Computed values

## orthorhombic MgZn₃O₄ (010) (Amm2), thickness t = 7.9 Å
DFT (LDA) results
conduction band minimum below the vacuum level: 6.03 eV

## monoclinic WSSe (Cm), ultrathin sheet, 1L
DFT (LDA) results
remark: doubtful
conduction band minimum below the vacuum level: 3.87 eV

## ferroelectric NaNO₂ (100), thickness t = 7.1 Å
HSE06@PBE results
conduction band minimum below the vacuum level: 2.45 eV

## cubic Cs₂MoTlF₆ (110) (Fm3̄m), thickness t = 10.1 Å
DFT-PBE results
conduction band minimum below the vacuum level: 2.36 eV

## monoclinic BiSb₃Se₂Te₄ (010) (Cm), thickness t = 4.2 Å
DFT-PBE results
conduction band minimum below the vacuum level: 3.57 eV

## rhombohedral PbSnS₂ (101̄0) (R3̄m), thickness t = 4.8 Å
DFT-PBE results
conduction band minimum below the vacuum level: 3.85 eV

## A-type Y2O3 (P-3m1), (0001) surface, 5.9 Å film
DFT-r2SCAN results
conduction band minimum below the vacuum level: 2.17 eV
expt.: Y2O3 (Ia-3): electron affinity 1.84 eV

## MnSb2F12 (P-1), sheet, 1 layer
DFT-HSE06 results
conduction band minimum below the vacuum level: 5.30 eV

## orthorhombic TiSiO₄ (100) (Pmn2₁), thickness t = 8.4 Å
DFT-r2SCAN results
conduction band minimum below the vacuum level: 3.89 eV

## BeCl2 (P-3m1), sheet, 3 layers
DFT (LDA) results
conduction band minimum below the vacuum level: 1.71 eV

## monoclinic Ga₃AlP₂As₂ (010) (Cm), thickness t = 7.9 Å
DFT-PBE results
conduction band minimum below the vacuum level: 4.15 eV

## AlP, sheet
HSE06@PBE results
conduction band minimum below the vacuum level: 2.64 eV

## rhombohedral GaAlO₃ (112̄0) (R3c), thickness t = 7.3 Å
HSE06@PBE results
conduction band minimum below the vacuum level: 4.41 eV

## Al2B3N5 (C2), (100) surface, 12.5 Å film
DFT-PBEsol results
conduction band minimum below the vacuum level: 2.18 eV

## lautite (CuAsS), (100)-oriented surface, thickness t = 5.6 Å
BLYP results
conduction band minimum below the vacuum level: 3.94 eV

## rhombohedral SnGe₃I₈ (R3̄m), ultrathin sheet, 2-layer-thick film
PBE0@PBE results
conduction band minimum below the vacuum level: 3.27 eV

## rock-salt PbS (001) (Fm3̄m), thickness t = 11.7 Å
DFT (LDA) results
conduction band minimum below the vacuum level: 3.55 eV
expt.: PbS (Fm-3m): electron affinity 4.6 eV (300 K)

## CrSiS₃, ultrathin sheet
DFT-HSE06 results
remark: not the ground state; doubtful: the step to a band edge, which was taken from another method's bands, may not hold here
conduction band minimum below the vacuum level: 4.51 eV

## trigonal InGa₅N₆ (101̄0) (P31m), thickness t = 14.6 Å
DFT-PBEsol results
conduction band minimum below the vacuum level: 4.57 eV

## monoclinic LiBO₂ (010) (P2₁/c), thickness t = 6.6 Å
DFT-r2SCAN results
conduction band minimum below the vacuum level: 0.71 eV

## chalcopyrite InGaP2 (I-42d), (110) surface, 4.0 Å film
HSE06@PBE results
conduction band minimum below the vacuum level: 3.42 eV

## 2H-WTe₂, ultrathin sheet, 2-layer-thick film
B3LYP results
conduction band minimum below the vacuum level: 3.25 eV

## YOI (P4/nmm), sheet, 3 layers
DFT-PBEsol results
conduction band minimum below the vacuum level: 2.90 eV

## 2H-WS₂ (P6₃/mmc), ultrathin sheet, 4-layer-thick film
rev-vdW-DF2 results
conduction band minimum below the vacuum level: 4.26 eV
expt.: WS2 (R3m): electron affinity 3.62 eV (film, 1 layer, inverse photoemission with UPS)